DFT results

Compound; Symmetry; System; Functional; Calculated bandgap energy [eV]; experiment
(10-10)-oriented ordered Mg0.5Cd0.5Se surface; P63mc; 7.5 Å slab; RPBE; 1.64; -
lithium oxide (Li2O); Fm-3m; (110) slab, 8.2 Å slab; HSE06@PBE; 4.78; bulk Li2O (Fm-3m): band gap 8.0 eV (single crystal)
ordered Ti0.5Zr0.5; -; film with its surfaces parallel to the (100) planes, approximately 8 Å in thickness, {11-20}-oriented in the parent hexagonal frame, niobium in place of the outermost titanium; PBEsol; 0.00; -
(11-20)-oriented NiFe5 surface; R-3m; 3.9 Å slab; PBE; 0.00; -
AlTaO4; C2/m; (001) surface, 12.3 Å film; HSE03; 5.26; -
(100)-oriented In3ScTe4 surface; I-42m; 12.4 Å slab; HSE06; 0.73; -
(100)-oriented PbSi2C3 surface; Imm2; 6.5 Å slab; HSE06; 1.02; -
rock-salt PbTe; Fm-3m; -; PBEsol; 0.65; band gap 0.3 eV (rock-salt)
Al3InAsSb3; R3m; (11-20) surface, 13.0 Å film; PBEsol; 0.35; -
B1 strontium telluride; -; -; PBEsol; 1.55; smallest direct gap 3.6 eV (optical spectroscopy)
(010)-oriented ordered CdSe0.2Te0.8 surface; R3m; 6.8 Å slab; PBEsol; 1.47; bulk CdSe0.2Te0.8 (alloy, F-43m): band gap 1.43 eV (photoluminescence)
stishovite (silica); -; -; HSE06@PBE; 7.31; optical gap 8.75 eV (single crystal, 290 K, optical absorption threshold)
(110)-oriented cubic aluminum antimonide surface; -; 17.6 Å slab; PBE; 0.71; bulk AlSb (F-43m): band gap 1.58 eV (indirect)
(001)-oriented Ta2HfSi6 surface; C222; 13.3 Å slab; PBEsol; 0.00; -
ordered GaS0.5Se0.5; -; free-standing 2D crystal; PBEsol+SOC; 2.09; -
(010)-oriented Si2GeN4 surface; P21/m; 5.9 Å slab; PBEsol; 1.68; -
(001)-oriented CaCl2-type calcium bromide surface; Pnnm; 8.6 Å slab; HSE06; 5.66; -
orthorhombic ZnSiN2; Pna21; (010) surface, 15.8 Å film; HSE06@PBE; 3.94; -
(010)-oriented AgAu2 surface; Immm; 10.2 Å slab; PW91; 0.00; -
(001)-oriented ordered PbSe0.5Te0.5 surface; P-1; 14.5 Å slab; PBEsol; 0.50; bulk PbSe0.5Te0.5 (alloy, Fm-3m): band gap 0.3 eV (300 K, optical gap)
Cu2O; Pn-3m; (111) surface, 5.0 Å film; HSE03; 1.72; bulk Cu2O (Pn-3m): band gap 2.1 eV (direct)
BaNCSCl; P21/m; (010) surface, 9.1 Å film; PBEsol+D3(BJ); 3.95; -
MoSeS; -; sheet; PBEsol; 0.00; -
strontiofluorite (strontium fluoride); -; (311) slab, 10.6 Å slab; HSE06@PBE; 7.39; -